Within GFN1-xTB (tight binding), GeSi2 in P-3m1 is found to have an atomic volume of 23 Å³ per atom.
Within PBEsol, FeCoNi3 in R3m, No. 160 is found to have an atomic volume of 11 Å³ per atom.
NaFeO2 (sodium ferrite) in P2/c, No. 13 was studied in SevenNet-0 (machine-learned potential), where its atomic volume equals 11 Å³ per atom. In the lab, NaFeO2 (Pna21) shows a volume of 13.60 Å³/atom (diffraction).
rock-salt zinc oxide (ε_[111] = -1.5%, uniaxial) was studied in PBEsol+D3(BJ), where its atomic volume equals 9 Å³ per atom. When unstrained ZnO (P63mc) is measured, the volume is 11.90 Å³/atom (293 K, diffraction).
MgAu2Ga in Fm-3m (+0.8% biaxial strain in the (001) plane) was studied in r²SCAN, where its atomic volume equals 17 Å³ per atom. Experiment gives unstrained MgAu2Ga (P63/mmc) a volume of 17.91 Å³/atom (297 K, diffraction).
Li3AgCl4 in R3m, No. 160 was studied in PBEsol, where its atomic volume equals 21 Å³ per atom.
In2AlAs3 in I4/mmm, No. 139 was studied in LDA, where its atomic volume equals 21 Å³ per atom.
Within SevenNet-l3i5 (machine-learned potential), Hf5Mo4Fe in P4/mmm, No. 123 is found to have an atomic volume of 18 Å³ per atom.
Within EAM (force field), Ti5Cu6Al in Immm, No. 71 (under biaxial strain of +1.6% in the (010) plane) (remark: doubtful: it relaxed to a cell whose proportions differ from the given one's by over 8%) is found to have an atomic volume of 15 Å³ per atom.
MgTa2B6 in P6/mmm, No. 191 was studied in PBEsol, where its atomic volume equals 9 Å³ per atom.
Mn2Rh5Cu in I4/mmm was studied in PET-OMat-S (machine-learned potential) (remark: not the ground state), where its atomic volume equals 14 Å³ per atom.
Within PBEsol, LaTaN2O in Fmmm, No. 69 (under biaxial strain of -0.75% in the (001) plane) is found to have an atomic volume of 13 Å³ per atom.
Mg4Au3Ga in R-3m, No. 166 was studied in r²SCAN, where its atomic volume equals 18 Å³ per atom.
In2Ga2AsSb3 in R-3m, No. 166 (ε_[0001] = -0.75%, uniaxial) was studied in r²SCAN, where its atomic volume equals 25 Å³ per atom.
Within r²SCAN, Cu3AgTiTe4 in I222, No. 23 (under biaxial strain of -0.8% in the (001) plane) is found to have an atomic volume of 25 Å³ per atom.
Within r²SCAN, Ba5Se4Te in I4/m, No. 87 is found to have an atomic volume of 38 Å³ per atom.
C2H6N10S2 in P-1, No. 2 was studied in rVV10, where its atomic volume equals 11 Å³ per atom.
Ca2GeS4 in P21/m, No. 11 was studied in r²SCAN, where its atomic volume equals 23 Å³ per atom.
Within r²SCAN, SrO (strontium oxide) in P63/mmc, No. 194 (under biaxial strain of +1% in the (11-20) plane) is found to have an atomic volume of 17 Å³ per atom. When unstrained SrO (Fm-3m) is measured, the volume is 17.01 Å³/atom (diffraction).
AgAl2S4 in P-42m (+0.5% biaxial strain in the (001) plane) was studied in PBEsol, where its atomic volume equals 21 Å³ per atom.
Ni2Pd2Cu in Cmcm was studied in r²SCAN, where its atomic volume equals 13 Å³ per atom.
GeBr4 (germanium tetrabromide) in I-42m, No. 121 (P = 6 GPa) was studied in LDA, where its atomic volume equals 24 Å³ per atom. As measured, GeBr4 (P21/c) at ambient pressure has a volume of 34.68 Å³/atom (93 K, diffraction).
Within HISS, CoIn6 in P4/mmm (+2% uniaxial strain along [100]) is found to have an atomic volume of 23 Å³ per atom.
Ba2ZnF6 in I4/mmm was studied in HSE06, where its atomic volume equals 15 Å³ per atom.